Computed values

## ordered In0.25Ga0.5Al0.25P (Aem2, No. 39)
PBE results
energy of formation: -0.42 eV per atom

## α-cristobalite GeO2 (P41212)
PBE results
energy of formation: -1.61 eV per atom
measured: GeO2 (phase not stated): formation enthalpy -580 kJ/mol (298 K)

## Ge2CO2 (I-4m2)
MACE-MPA-0+D3(BJ) (machine-learned potential) results
energy of formation: -0.78 eV per atom

## Pb4SnSe4Te (R3m)
SevenNet-0 (machine-learned potential) results
energy of formation: -0.52 eV per atom

## W3Ti5Si6Ge2 (Pmm2)
PBEsol results
energy of formation: -0.38 eV per atom

## Na2CdSnS4 (I-42m, No. 121)
r²SCAN results
remark: doubtful: it includes the strain energy of another functional's geometry
energy of formation: -0.92 eV per atom

## GaAl2As3 (Immm, No. 71)
MS2 results
energy of formation: -0.19 eV per atom

## HP3-silicon(IV) sulfide
r²SCAN results
energy of formation: -0.77 eV per atom
measured: SiS2 (Ibam): formation enthalpy -250 kJ/mol, or -0.88 eV/atom (298 K, thermochemical tables)